HSE06 run on tetragonal Ga5 Hf1 Sc2 in I4mm, neutral gallium-on-hafnium antisite (Ga(Hf)), 64-atom host supercell finished: mean density of states in a window of roughly ±0.4 eV centred on E_F = 0.356 states/eV per atom
MS1 run on tetragonal Bi1 Mg2 Pd1 in P4/mmm finished: mean density of states in a window of roughly ±0.4 eV centred on E_F = 0.357 states/eV per atom
r2SCAN run on tetragonal Ge1 Ru2 Si1 Zr1 in I4mm finished: mean density of states in a window of roughly ±0.4 eV centred on E_F = 0.404 states/eV per atom, polycrystalline shear modulus in the Voigt-Reuss-Hill approximation = 76.76 GPa, Young's modulus (Voigt–Reuss–Hill average) = 203.0 GPa, E_mix (ref. ZrRu2Si2 and ZrRu2Ge2, both I4/mmm) = -6.835 meV per atom, Poisson's ratio (Voigt–Reuss–Hill average) = 0.322, polycrystalline longitudinal elastic wave velocity v_l = 5.990 km s⁻¹
LDA run on cubic Ir1 Ta3 in Pm-3n finished: mean density of states in a window of roughly ±0.4 eV centred on E_F = 0.592 states/eV per atom
HISS run on triclinic Fe1 Pt2 Sn4 in P-1, ruthenium at the iron position (Ru(Fe)), 1 out of 4 finished: mean density of states in a window of roughly ±0.4 eV centred on E_F = 0.214 states/eV per atom, spin polarization near E_F = -0.50 %, total magnetization of the cell = 2.873 μ_B, maximum spin magnetic moment on a single atom = 3.272 μ_B
BEEF-vdW run on cubic In1 O1 Sr3 in Pm-3m finished: mean density of states in a window of roughly ±0.4 eV centred on E_F = 0.650 states/eV per atom
PBEsol run on hexagonal As3 Ge3 La10 in P-62m finished: mean density of states in a window of roughly ±0.4 eV centred on E_F = 1.020 states/eV per atom
optB88-vdW+U run on Mg2WMoO6 in R3 finished: mean density of states in a window of roughly ±0.4 eV centred on E_F = 0.347 states/eV per atom, spin polarization near E_F = -77.79 %, maximum spin magnetic moment on a single atom = 2.491 μ_B
mBEEF run on monoclinic Ge2 O12 Y5 in C2/m finished: mean density of states in a window of roughly ±0.4 eV centred on E_F = 0.652 states/eV per atom
HSE03 run on hexagonal La5 Pb3 Sb1 in P6_3/mcm, neutral vacant lanthanum site (Va(La)) (7-fold site), 36-atom host supercell finished: mean density of states in a window of roughly ±0.4 eV centred on E_F = 0.608 states/eV per atom
HSE06 run on trigonal C5 Mo1 Si3 Ti1 in P3m1, niobium at the molybdenum position (Nb(Mo)), 1 out of 4 (remark: doubtful: the average over energy may be far from the value at the Fermi level itself, and can even change the other way) finished: mean density of states in a window of roughly ±0.4 eV centred on E_F = 0.181 states/eV per atom
LDA run on monoclinic Al7 Cu1 in Cm finished: mean density of states in a window of roughly ±0.4 eV centred on E_F = 0.342 states/eV per atom
PBEsol run on La2NiIn10 in I4/mmm, neutral In-on-La antisite, 26-atom cell (remark: doubtful) finished: mean density of states in a window of roughly ±0.4 eV centred on E_F = 0.399 states/eV per atom
vdW-DF3-opt2 run on Pd6ZnBi in P4/mmm, neutral Zn-on-Bi antisite, 32-atom cell finished: mean density of states in a window of roughly ±0.4 eV centred on E_F = 0.784 states/eV per atom
optB88-vdW run on orthorhombic Co1 Ge4 Ni1 in Fmmm, tin at the germanium position (Sn(Ge)), 1 out of 16 finished: mean density of states in a window of roughly ±0.4 eV centred on E_F = 0.408 states/eV per atom
HISS run on monoclinic S4 Se4 Sn3 Ta1 in P2/m finished: mean density of states in a window of roughly ±0.4 eV centred on E_F = 0.135 states/eV per atom
rev-vdW-DF2 run on trigonal Nb1 Ru6 Ta2 Ti3 in P-3m1, neutral tantalum-on-ruthenium antisite (Ta(Ru)) (next to 4 Ta and 4 Ti), 36-atom host supercell finished: mean density of states in a window of roughly ±0.4 eV centred on E_F = 0.875 states/eV per atom
HISS run on rhombohedral Sb3 Sn1 Te4 Y8 in R-3m, neutral vacant yttrium site (Va(Y)) (next to 3 Sb and 3 Te), 32-atom host supercell finished: mean density of states in a window of roughly ±0.4 eV centred on E_F = 0.204 states/eV per atom
MGGAC run on HfMoNi6 in P-6m2, Co substituting for Ni (site 1 of 2), 1 in 18 finished: mean density of states in a window of roughly ±0.4 eV centred on E_F = 0.725 states/eV per atom
vdW-DF3-opt1 run on tetragonal Au1 Br4 K2 in P4/mmm finished: mean density of states in a window of roughly ±0.4 eV centred on E_F = 0.275 states/eV per atom
r2SCAN+D3(BJ) run on Sb2AsTe2 in C2/m finished: mean density of states in a window of roughly ±0.4 eV centred on E_F = 0.191 states/eV per atom
PBEsol run on Fe2 Ga2 S5, aluminum at the iron position (Al(Fe)) in a sheet, 1 out of 8 (remark: not the ground state; doubtful: the cells may be in different spin or electronic states, so their differences needn't come from the stated change) finished: mean density of states in a window of roughly ±0.4 eV centred on E_F = 0.361 states/eV per atom
PBEsol run on tetragonal Ir1 La1 P1 Rh1 Sn1 in P4/nmm, neutral tin-on-rhodium antisite (Sn(Rh)), 30-atom host supercell finished: mean density of states in a window of roughly ±0.4 eV centred on E_F = 0.469 states/eV per atom
r2SCAN run on L12 VPd3 (remark: doubtful) finished: mean density of states in a window of roughly ±0.4 eV centred on E_F = 0.967 states/eV per atom
TASK run on hexagonal Mo1 Re1 S8 Sn2 in P-6m2, bismuth at the molybdenum position (Bi(Mo)), 1 out of 4 (remark: doubtful: the cells may differ in a second way, such as a distortion that only some of them made, so their differences needn't come from the stated change) finished: mean density of states in a window of roughly ±0.4 eV centred on E_F = 0.176 states/eV per atom
r2SCAN run on monoclinic C6 Cr1 Ti3 V2 in C2/m finished: mean density of states in a window of roughly ±0.4 eV centred on E_F = 0.417 states/eV per atom
LDA run on cubic Ba2 O6 Ru1 Ta1 in Fm-3m finished: mean density of states in a window of roughly ±0.4 eV centred on E_F = 0.433 states/eV per atom, spin polarization near E_F = -8.24 %, maximum spin magnetic moment on a single atom = 0.172 μ_B
PBEsol run on PtTa2Se6, Sn substituting for Ta in a sheet, 1 in 6 finished: mean density of states in a window of roughly ±0.4 eV centred on E_F = 0.268 states/eV per atom
HSE06 run on orthorhombic Mo2 S8 Ta1 V1 in Pmm2, niobium at the molybdenum position (Nb(Mo)) (site 2 of 2), 1 out of 4 finished: mean density of states in a window of roughly ±0.4 eV centred on E_F = 0.321 states/eV per atom
BEEF-vdW run on tetragonal Ga5 Mn2 in P4/mbm finished: mean density of states in a window of roughly ±0.4 eV centred on E_F = 0.457 states/eV per atom, spin polarization near E_F = -12.50 %, maximum spin magnetic moment on a single atom = 2.374 μ_B; vs measured: ordered moment = 1.777 μB (for Mn, neutron diffraction)
HSE06 run on tetragonal Ge1 Nb1 Sc1 in I4/mmm, neutral vacant scandium site (Va(Sc)), 30-atom host supercell finished: mean density of states in a window of roughly ±0.4 eV centred on E_F = 0.629 states/eV per atom
r2SCAN run on Mg6La2Si3 in P31m, neutral Si-on-Mg antisite (7-fold site), 66-atom cell finished: mean density of states in a window of roughly ±0.4 eV centred on E_F = 0.228 states/eV per atom